Calculated properties

According to r2SCAN meta-GGA, Sr3Rh4Sn4 in I-43m has an enthalpy of formation of -0.70 eV per atom.

At the r2SCAN meta-GGA level, rhombohedral TiMgN$_{2}$ in R$\bar{3}$m, no. 166 shows an electron effective mass in the lightest direction of 0.45 m_0, an electron effective mass in the heaviest direction of 0.58 m_0, an electron DOS mass of 1.30 m_0, an energy separation to the next conduction band at the CBM of 2.46 eV, a smallest vertical gap to the next band up among states near the conduction band edge of 2.33 eV and a m$_{h}$* along the lightest direction of 0.35 m_0.

At the r2SCAN meta-GGA level, AgGaTe2 in I-42d shows a cell volume per atom of 30.7 Å^3/atom. In the lab, it shows a volume of 29.51 Å³/atom (diffraction).

At the r2SCAN meta-GGA level, PbSb2S4 in R-3m shows a total magnetic moment per atom of 0.00 μ_B/atom.

At the r2SCAN+rVV10 level, tetragonal PbCs$_{2}$GeBr$_{6}$ in P4mm, no. 99 shows an enthalpy of formation of -1.34 eV per atom.

At the a calculation of effective masses (r2SCAN on HSE06's structure, without spin-orbit coupling) level, NaInGe2O6 in C2/c shows a depth of the highest opposite-spin valence state below the valence band maximum of 0.00 eV.

According to r2SCAN+rVV10, monoclinic CuTe$_{2}$I in P2$_{1}$/c, no. 14 has a cell volume per atom of 31.3 Å^3/atom. When it is measured, the volume is 30.99 Å³/atom (diffraction).

According to DFT (PBEsol), rhombohedral PbNaF$_{3}$ in R3c, no. 161 has a minimum principal converse piezoelectric coefficient d with the field along the polar axis of 5.2 pC/N, a highest piezoelectric coupling k² for thickness-shear vibration of 19.5 %, a highest e$_{31}$,f of a substrate-clamped film of 0.84 C/m2 and a max. harvester FoM e$_{31}$,f²/ε of 4.6 GPa.

At the derived from G₀W₀@r2SCAN level, rhombohedral BeK$_{4}$P$_{2}$ in R$\bar{3}$m, no. 166 shows a calculated absolute deviation of the G₀W₀ quasiparticle gap from 2.3 eV of 0.21 eV.

At the r2SCAN+rVV10 level, YCuTe2 in P3m1 shows a total magnetic moment per atom of 0.00 μ_B/atom.

At the r2SCAN meta-GGA level, tetragonal Mn$_{2}$Ba$_{2}$SbPF$_{2}$ in P4mm, no. 99 shows a largest local moment of 3.96 Bohr magnetons, a μ$_{0M}$ of 0.00 T and an energy of the lowest non-ferromagnetic order relative to the ferromagnetic state of -390 meV per magnetic atom.

According to r2SCAN meta-GGA, Rb2Li2ZrTe4 in C2/m has a calculated band gap E$_{g}$ of 0.62 eV.

At the r2SCAN meta-GGA level, hexagonal PtLi in P6$_{3}$/mmc, no. 194 shows a cell volume per atom of 13.6 Å^3/atom. Experiment gives PtLi (P-6m2) a volume of 13.62 Å³/atom (diffraction).

According to HSE06 hybrid DFT, Y2(C2O4)3 in C2/m has a cell volume per atom of 18.3 Å^3/atom.

According to r2SCAN meta-GGA, tetragonal LaSbTe in P4/nmm, no. 129 has a total magnetic moment per atom of 0.00 μ_B/atom.

According to r2SCAN meta-GGA, PdGa2Se4 in I4/m has an ion-clamped dielectric constant of 8.78.

At the r2SCAN meta-GGA level, orthorhombic SnNi$_{2}$Dy$_{2}$ in Immm, no. 71 (remark: 4f levels left out) shows a calculated band gap E$_{g}$ of 0.00 eV.

At the r2SCAN meta-GGA level, CrB-type calcium monosilicide shows a density ρ of 2.39 g cm⁻³, a signed distance to the hull of all other phases (positive above) of -64 meV atom⁻¹, a cohesive energy of the solid of 3.98 eV per atom and an electronic DOS g(E$_{F}$) of 0.37 per eV per atom. Experimentally, it has a density of 2.32 g/cm³ (orthorhombic).

According to r2SCAN meta-GGA, Li2PdF in R-3m has a density ρ of 5.30 g cm⁻³, a signed distance to the hull of all other phases (positive above) of 56 meV atom⁻¹, a cohesive energy of the solid of 3.77 eV per atom and an electronic DOS g(E$_{F}$) of 0.13 per eV per atom.

At the the Bethe-Salpeter equation (on r2SCAN's bands) level, rhombohedral AlLiK$_{2}$H$_{3}$F$_{3}$ in R$\bar{3}$m, no. 166 shows a ΔE$_{ST}$ of 336.0 meV and a S$_{1}$ exciton binding energy (BSE) of 1.063 eV.

According to r2SCAN meta-GGA, BrN₃Pb in Pnma, No. 62 has a cell volume per atom of 19.1 Å^3/atom.

At the r2SCAN meta-GGA level, hexagonal tantalum monophosphide in P6$_{3}$/mmc, no. 194 shows a density ρ of 11.22 g cm⁻³, a cohesive energy of the solid of 6.60 eV per atom and an electronic DOS g(E$_{F}$) of 0.40 per eV per atom. As measured, TaP (NbAs type, I41md) has a density of 10.9 g/cm³.

At the r2SCAN, averaged at 300 K level, monoclinic PbGe$_{2}$O$_{5}$ in C2/c, no. 15 shows a mean hole effective mass m$_{h}$* of 1.26 m_0.

At the rev-vdW-DF2 level, SnI2Cl6 in Imm2 shows a density ρ of 2.82 g cm⁻³ and a signed distance to the hull of all other phases (positive above) of 61 meV atom⁻¹.

According to r2SCAN meta-GGA, δ-titanium(II) hydride in Fm$\bar{3}$m, no. 225 has a density ρ of 3.88 g cm⁻³, a signed distance to the hull of all other phases (positive above) of -60 meV atom⁻¹, a cohesive energy of the solid of 3.65 eV per atom and an electronic DOS g(E$_{F}$) of 0.48 per eV per atom. Experiment gives it a density of 3.752 g/cm³ (fcc). Experiment gives TiH2 (phase not stated) a cohesive energy of 3.59 eV per atom.

At the r2SCAN+rVV10 level, hexagonal LiKSe in P6$_{3}$/mmc, no. 194 shows a cell volume per atom of 25.1 Å^3/atom. In experiments on LiKSe (P4/nmm), the volume is 24.62 Å³/atom (diffraction).

At the DD-RSH-CAM with spin-orbit coupling level, orthorhombic RbGeBrCl$_{2}$ in Pna2$_{1}$, no. 33 shows a calculated band gap E$_{g}$ of 5.15 eV.

At the r2SCAN+rVV10 level, tetragonal InBiRb$_{2}$Br$_{6}$ in I4/m, no. 87 shows a density ρ of 4.24 g cm⁻³ and a cohesive energy of the solid of 2.85 eV per atom.

At the r2SCAN+D4 level, rhombohedral hafnium(IV) selenide in R$\bar{3}$m, no. 166 shows a cell volume per atom of 28.2 Å^3/atom.

According to HSE06 hybrid DFT, tetragonal InCuSi$_{2}$As$_{4}$ in I$\bar{4}$, no. 82 has a cell volume per atom of 22.3 Å^3/atom.

According to r2SCAN meta-GGA, cubic AuLi$_{3}$ in Fm$\bar{3}$m, no. 225 has a cell volume per atom of 15.3 Å^3/atom. In the lab, it shows a volume of 15.64 Å³/atom (diffraction).

At the DFT (PBEsol) level, SnSb2 in P-3m1 shows a cell volume per atom of 28.3 Å^3/atom.